Calculated properties

Within DFT (PBEsol), a two-dimensional crystal of Bi2Te2Se is found to have an electron effective mass of 0.09 mₑ.

Within DFT-LDA, ScGaAlN3 [P3m1] is found to have an electron effective mass of 0.46 mₑ.

Within PBEsol+D3, ordered GaTe0.5Se0.25S0.25 [P3m1] (remark: doubtful: the gap is so narrow that the bands may be inverted) is found to have an electron effective mass of 0.09 mₑ.

moschelite (mercurous iodide) (uniaxial [100] strain of +1.5%, laterally clamped) was studied in LAK, where its electron effective mass equals 0.21 mₑ.

MgCd2SnO4 [Amm2] (+2% [010] uniaxial strain) was studied in LAK, where its electron effective mass equals 0.40 mₑ.

MgAg2SiSe4 [I-4] (lattice parameters set to MgAg2SiS4 values) was studied in MS2, where its electron effective mass equals 0.18 mₑ.

Within RPBE, ordered Al0.75Ga0.25Sb0.5As0.5 [Fmm2] (remark: doubtful) is found to have an electron effective mass of 0.06 mₑ.

Within DFT (PBEsol), a two-dimensional crystal of MoO3 (molybdenum trioxide) is found to have an electron effective mass of 0.57 mₑ.

rhombohedral aluminum carbide was studied in GLLB-SC, where its electron effective mass equals 0.38 mₑ.

ordered Ge0.25Si0.75 [Cm] was studied in DFT (PBE) (remark: doubtful), where its electron effective mass equals 0.28 mₑ.

GaSBr [Pmmn] was studied in DFT-LDA (remark: doubtful), where its electron effective mass equals 0.62 mₑ.

hexagonal zinc sulfide (biaxial ε∥ = +1.5%, (10-10) plane) was studied in SCAN, where its electron effective mass equals 0.19 mₑ. In the lab, unstrained ZnS (P63mc) shows an electron mass of 0.28 m_e (experimental value quoted from Madelung's 1992 compilation).

ordered Zr0.5Ti0.5S2 [P-4m2] was studied in DFT (PBE) (remark: doubtful: the gap is so narrow that the bands may be inverted), where its electron effective mass equals 0.13 mₑ.

Within DFT-LDA, Ge5SiN8 [Pm] (+1% uniaxial strain along [010]) is found to have an electron effective mass of 0.32 mₑ.

Within DFT (PBEsol), ScAl5N6 [R3] is found to have an electron effective mass of 0.81 mₑ.

Within DFT (PBEsol), a two-dimensional crystal of InS (indium monosulfide) (uniaxial ΔL/L0 = +0.75% along the in-plane direction orthogonal to a shortest lattice vector) is found to have an electron effective mass of 0.23 mₑ.

ScGa2In3N6 [C2/m] (+1% [001] uniaxial strain) was studied in mBJ, where its electron effective mass equals 0.19 mₑ.

Within DFT (PBEsol), ordered TiPtGe0.6Si0.4 [R3m] (biaxial ε∥ = +2.4%, (0001) plane) is found to have an electron effective mass of 0.57 mₑ.

Within DFT (PBEsol), Ba3ZrHf2O9 [P4/mmm] (biaxial ε∥ = +1%, (001) plane) is found to have an electron effective mass of 0.51 mₑ.

Y3GeN3O2 [Fmm2] was studied in DFT (PBEsol), where its electron effective mass equals 0.66 mₑ.

Within DFT-LDA, ordered ZnTe0.25S0.25Se0.5 [P3m1] (biaxial ε∥ = -1%, (0001) plane) (remark: doubtful: the gap is so narrow that the bands may be inverted) is found to have an electron effective mass of 0.11 mₑ.

Sr2CP2Cl2 [C2/m] (biaxial ε∥ = -1%, (001) plane) was studied in DFT (PBE) (remark: doubtful), where its electron effective mass equals 3.11 mₑ.

Within DFT (PBEsol), Y4InN5 [Immm] (on the lattice of Sc4InN5) (remark: doubtful: the gap is so narrow that the bands may be inverted) is found to have an electron effective mass of 0.19 mₑ.

ordered GeS0.125Se0.5Te0.375 [Pm] (+1.5% [010] uniaxial strain) was studied in rev-vdW-DF2 (remark: doubtful), where its electron effective mass equals 0.27 mₑ.

Within DFT (PBEsol), CsRbBi2F8 [P2/m] (-0.5% biaxial strain in the (010) plane) is found to have an electron effective mass of 1.27 mₑ.

Within DFT (PBEsol), BaPbTi2O6 [Pmm2] (lattice parameters set to BaPbZr2O6 values) (remark: doubtful) is found to have an electron effective mass of 0.90 mₑ.

Within DFT (PBEsol), LiTaN2 [R-3m] is found to have an electron effective mass of 0.66 mₑ.

Within PBE+D3(BJ), ordered GaTe0.25Se0.75 [P3m1] (+1.2% [11-20] uniaxial strain) is found to have an electron effective mass of 0.08 mₑ.

Ga3B3N5As [Cm] was studied in DFT (PBEsol), where its electron effective mass equals 0.40 mₑ.

Within optB88-vdW, hexagonal boron nitride (biaxial ε∥ = +2%, (0001) plane) is found to have an electron effective mass of 0.52 mₑ.

ordered Sc0.5Ga0.5N [P3m1] (biaxial ε∥ = +1.5%, (11-20) plane) was studied in DFT-LDA, where its electron effective mass equals 0.22 mₑ.

Within DFT (PBE), Ta2O5 [Pmm2] (-0.5% uniaxial strain along [100]) is found to have an electron effective mass of 0.58 mₑ.